First-principles data

Formula  Space group  System  measured  Method  Remark  Result
MoTiZnO6  R3  -  -  r2SCANh  -  calculated smallest direct gap 4.02 eV; calculated electronic band gap Eg with SOC included 3.91 eV; calculated density 4.73 g/cc; E_compound − E_competing phases 109 meV per atom
CaAsPO6  P-6c2  temperature: 300  -  DFT (r2SCAN)  -  κph ∥ c (300 K, BTE, r2SCAN) 9.43 W/(m·K)
Be5Si3  Cmcm  (021) face  -  DFT (r2SCAN)  perhaps lowered by a distortion  E_surf 0.6 J/m²
SrY3Te4  Pm-3m  -  -  r2SCAN+rVV10  -  cell volume per atom 30 Å³ per atom
HgO  P63/mmc  -  HgO (yellow, orthorhombic, Pnma): formation enthalpy -0.4707 eV/atom (298 K)  r2SCAN+D4  -  formation energy per atom -0.3 eV per atom
CoFe5B2  I-4m2  (118) face  -  DFT (r2SCAN)  -  E_surf 2.7 J/m²
EuGe2-type barium disilicide  -  -  volume 25.20 Å³/atom (diffraction)  r2SCAN+rVV10  -  cell volume per atom 25 Å³ per atom
TaHfB2  Amm2  -  -  DFT (r2SCAN)  -  calculated band gap Eg 0.0 eV
O2NbF6  Immm  (103) face  -  r2SCAN+rVV10  -  valence band maximum below the vacuum level 10.2 eV
SnPo  Fm-3m  -  -  r2SCAN+rVV10  -  formation energy per atom -0.1 eV per atom
K2Hg3Cd3Po4Te3  P3  -  -  r2SCAN+rVV10  -  calculated smallest direct gap 0.50 eV
TiZr3Ba4O12  I4mm  (100) face  -  DFT (r2SCAN)  -  E_surf 1.1 J/m²
GaInCuAgTe2Se2  C2  temperature: 300  -  Boltzmann equation in PET-MAD, on a structure that the potential relaxed and DFT didn't  -  average κL at 300 K (MLIP, BTE) 2.45 W/(m·K); phonon thermal conductivity in the direction of highest conductivity at 300 K from Boltzmann transport calculations with an ML potential 2.79 W/(m·K); smallest principal value of the MLIP-based BTE lattice thermal conductivity tensor at 300 K 2.27 W/(m·K); anisotropy factor κ_lat(max)/κ_lat(min) at T = 300 K from the BTE with MLIP force constants 1.23; average lattice thermal conductivity without isotope scattering at 300 K from the Boltzmann transport equation with a machine-learned interatomic potential 2.46 W/(m·K); mode-averaged relative phonon linewidth ⟨Γ/ω⟩ (MLFF + BTE, 300 K) 2.85 %
monoclinic CuO  C2/c  temperature: 300, grain: 50  -  r2SCAN+U  -  four-phonon contribution to the total scattering rate of heat-carrying phonons at 300 K (BTE, r2SCAN+U) 7.9 %; r2SCAN+U BTE phonon MFP at 50% thermal conductivity accumulation at 300 K 79.4 nm; normalised phonon thermal conductivity κph/κph,bulk at grain size d = 50 nm and T = 300 K (r2SCAN+U) 44 %
CaMnSb3  Pbcm  -  -  DFT (r2SCAN)  -  cell volume per atom 26 Å³ per atom
Mo2NbTaC2N2  P3m1  -  -  DFT (r2SCAN)  -  formation energy per atom -0.7 eV per atom